Calculated properties

When Hg3Te2Cl2 (I213) is measured, a = 9.326 Å and the density is 7.12 g/cm³ (powder). At the HSE06 level, Hg3Te2Cl2 (I213) shows a cell length a of 9.575 Å, a crystal density of 7.021 g/cc and an average nearest-neighbor distance ⟨dNN⟩ of 2.777 Å.
At the HSE06 level, ordered In₂S₂Te₀.₅Se₀.₅ (#44) (under +1.5% shear between [010] and [001]) shows a theoretical Eg^dir of 2.471 eV.
At the GFN1-xTB (tight binding) level, Ge₃C (#166) shows a lowest zone-centre optic mode frequency (negative when imaginary) of 42.60 cm^-1.
In experiments on PbSe (Fm-3m), the volume is 28.45 Å³/atom (120 K, diffraction). At the PET-OMat-S (machine-learned potential) level, rock-salt lead selenide (#225) shows an atomic volume of 30.0 A^3/atom.
According to r2SCAN, L21 VRu₂Si (under 10 GPa) (remark: not the ground state) has a lowest zone-centre optic mode frequency (negative when imaginary) of 274.3 cm^-1.
According to r2SCAN, ScZrRh₂ (#123) has a theoretical Eg of 0.00 eV.
At the LAK level, AlSiP (#156) (remark: doubtful: it includes the strain energy of another functional's geometry) shows a ΔEf of -0.45 eV per atom.
At the HISS level, Cu₃AlS₄ (#121) shows a density of states within about 0.2 eV of the Fermi energy of 0.564 states/eV per atom.
At the HSE06 level, W4Mo3 (R-3m) (remark: doubtful: it includes the strain energy of another functional's geometry) shows a ΔEf of -0.01 eV per atom.
According to PBEsol, ordered Sn₀.₂₅Ge₀.₇₅Se₀.₅Te₀.₅ (#8) (remark: without LO-TO splitting) has a highest optical phonon frequency at Γ of 175 cm^-1.
According to SevenNet-l3i5 (machine-learned potential), lithium platinate (Li₂PtO₃) (#12) (under 10 GPa) has an atomic volume of 8.9 A^3/atom.
At the r²SCAN-L level, IrRhP2S2 (P21) shows a ΔE_mix vs. P213 IrPS and P213 RhPS of -0.481 meV/atom.
According to EAM (force field), Fe₂Co (#164) (-3% (0001) biaxial strain) has a strain energy of 27.00 meV/atom and a mean biaxial stress (tension positive) of -13.07 GPa.
According to PBEsol, α-quartz silica (#154) (under +2.25% shear between [11̄00] and [0001]) has a strain energy of 1.118 meV/atom and a shear stress of 1.246 GPa.
At the PBEsol level, Mg₃Pt₂Cu (#123) shows a (ρλ)_c of 10.78 10⁻¹⁶ Ω m².
According to HISS, zinc cyanamide (ZnCN₂) (#166) has a theoretical Eg^dir of 5.445 eV.
According to r2SCAN, ordered PbHf₀.₅Zr₀.₅O₃ (#44) has a theoretical Eg^dir of 2.385 eV.
According to TASK, RhAsSe (#198) has a theoretical Eg^dir of 1.713 eV.
At the HISS level, BeZnSe₂ (#166) shows a lowest zone-centre optic mode frequency (negative when imaginary) of -161.7 cm^-1.
According to PET-OMat-S (machine-learned potential), LaInTe₂ (#160) has a maximum zone-centre phonon frequency ω_max of the modelled cell of 127.9 cm^-1.
According to BEEF-vdW, Mg4CoNiO6 (C2/m) has a maximum spin magnetic moment on a single atom of 2.558 μB.
According to HSE06, TaNi (P4/mmm) has an atomic volume of 14.0 A^3/atom.
At the PBEsol level, eta-Ti₃N₂ (#166) (under 10 GPa) (remark: without LO-TO splitting) shows a highest optical phonon frequency at Γ of 593 cm^-1.
According to vdW-DF-cx, LuNi₂Si₂ (#139) has a density of states within about 0.2 eV of the Fermi energy of 0.615 states/eV per atom.
At the OFR2 level, VRuPtAu (#47) (remark: doubtful) shows a magnetization M of 0.12 μ_B/atom.
According to LDA, V6RuPd (Pm-3) has a ΔEf of -0.23 eV per atom.
According to PBEsol, Rb₃CdH₅ (#140) has a harmonic average of the effective mass of holes over crystal directions of 1.041 mₑ, a G_VRH of 10.49 GPa, an E_Hill of 25.57 GPa, a single-crystal elastic constant C11 of 24.11 GPa and a single-crystal elastic constant C12 of 7.95 GPa.
According to PBEsol, YAuZnIn (#216) has a bulk elastic modulus of 91 GPa.
At the PBEsol level, CaRh₂ZnSi (#107) (under 5 GPa) shows an atomic volume of 16.3 A^3/atom.
According to r2SCAN, ordered Rb₀.₅Na₀.₅ZnSb (#164) has a harmonic average of the effective mass of holes over crystal directions of 0.137 mₑ.
According to HSE06, Ag2SnGeBr6 (R3) (-3% uniaxial strain along [0001]) has a lowest zone-centre optic mode frequency (negative when imaginary) of 24.12 cm^-1.
At the PET-MAD-S 1.6 (machine-learned potential) level, HfZrCSe (P63mc) shows a bulk elastic modulus of 151 GPa.